Calculated properties

Task: estimate the r²SCAN+rVV10 result for Zr2Te3 in R-3.
Answer: mean atomic volume 28.4 A^3/atom

Q: What does HSE06+D3 give for cuprous azide in I41/amd, tetragonal?
A: The mean atomic volume is 13.2 A^3/atom.

Q: What does DFT-HSE06 give for ordered In0.75Ga0.25P in Pmn21, orthorhombic?
A: The mean atomic volume is 24.2 A^3/atom.

Q: What does DFT-r2SCAN give for Na3Fe2RhAs3 in Pmmn, orthorhombic?
A: The mean atomic volume is 18.7 A^3/atom.

Q: What does DFT-r2SCAN give for BaFeN3 in Amm2, orthorhombic?
A: The mean atomic volume is 17.0 A^3/atom.

Task: estimate the DFT-r2SCAN result for gallium orthovanadate in F-43m, cubic.
Answer: mean atomic volume 22.2 A^3/atom

Q: What does DFT-r2SCAN give for spinel magnesium scandium sulfide?
A: The mean atomic volume is 21.6 A^3/atom.
Measurements on it find a volume of 21.43 Å³/atom (diffraction).

Q: What does HSE06+D3 give for C10H17 in P-1, triclinic?
A: The mean atomic volume is 7.9 A^3/atom.

Task: estimate the r²SCAN+rVV10 result for Ba4O3 in R-3m.
Answer: mean atomic volume 25.8 A^3/atom

Task: estimate the r²SCAN+rVV10 result for Mg2Ga2SeS4 in P-3m1, trigonal.
Answer: mean atomic volume 20.6 A^3/atom

Task: estimate the DFT-r2SCAN result for Ba3AlO4F in Pnma, orthorhombic.
Answer: mean atomic volume 17.3 A^3/atom

Task: estimate the r²SCANh result for La2Bi4O9 in C2.
Answer: mean atomic volume 16.8 A^3/atom

Task: estimate the DFT-r2SCAN result for In4S3 in C2/m.
Answer: mean atomic volume 32.7 A^3/atom

Q: What does DFT-HSE06 give for Ag2TaNbS4 in P-6m2, hexagonal?
A: The mean atomic volume is 18.9 A^3/atom.

Q: What does DFT-r2SCAN give for ordered Sc1.5Al0.5N in P63/mmc, hexagonal?
A: The mean atomic volume is 14.5 A^3/atom.

Q: What does r²SCAN+rVV10 give for Li2InSb in Fm-3m, cubic?
A: The mean atomic volume is 20.7 A^3/atom.